macedonite (TiPbO3) (ε_biax = +1% in the (100) plane) was studied in DFT-r2SCAN, where its computed E_g equals 2.2 eV.
Within DFT-r2SCAN, MnSi2 (space group P6422, no. 181) (keeping the VSi2 lattice) is found to have a D(E) averaged from about 0.2 eV below to about 0.2 eV above E_F of 0.480 states/eV per atom, a spin polarisation in the vicinity of the Fermi level of -18.57 % and a largest single-site spin moment (m_max) of 2.039 μ_B.
NbKSe3 (space group R-3, no. 148) was studied in DFT-r2SCAN, where its mass density equals 4.192 g/cm3, its mean nearest-neighbour (NN) spacing equals 2.664 Å, its unit cell dimension a equals 6.940 Å, its c lattice constant equals 21.02 Å and its ⟨d⟩ from the Se site to its 2 NNs equals 2.593 Å.
CsSr2NaCl6 (space group R3, no. 146) was studied in DD-RSH-CAM, where its computed E_g equals 8.7 eV.
TiZrGe2As2 (space group P4mm) was studied in MACE-MPA-0 (machine-learned potential), where its lowest ω_opt(Γ) (< 0 if imaginary) equals 103.3 cm-1.
In3Al2As5 (space group Imm2) was studied in r²SCAN+D3(BJ), where its ΔH_f equals -0.5 eV/atom.
When PtTl2Cl6 (Fm-3m) is measured, the volume is 25.79 Å³/atom (diffraction). Within DFT-PBEsol, PtTl2Cl6 (space group Fm-3m, no. 225) is found to have a V/N of 25 Å³ per atom.
Within SG4, ZrMgN2 (space group I41/amd, no. 141) (remark: without LO-TO splitting) is found to have a maximum zone-center phonon frequency (no LO-TO splitting) of 542 cm-1.
CoLaSi2 (space group Cmcm, no. 63) was studied in DFT-PBEsol (remark: without LO-TO splitting), where its maximum zone-center phonon frequency (no LO-TO splitting) equals 395 cm-1.
Al2S2IBr (space group Cm, no. 8) ([010], [100] shear strain component = +1.2%) was studied in PET-OMat-S+D3(BJ) (machine-learned potential), where its lowest ω_opt(Γ) (< 0 if imaginary) equals 37.08 cm-1.
Cs4Na2Li2TeSe3 (space group Fmm2) (at 1.5 GPa) was studied in GLLB-SC, where its computed lowest direct bandgap equals 5.039 eV.
As measured, MoBaO4 (I41/a) has a highest zone-centre phonon of 892 cm⁻¹ (spontaneous Raman). MoBaO4 (space group Cmcm, no. 63) was studied in DFT-PBEsol (remark: without LO-TO splitting), where its maximum zone-center phonon frequency (no LO-TO splitting) equals 903 cm-1.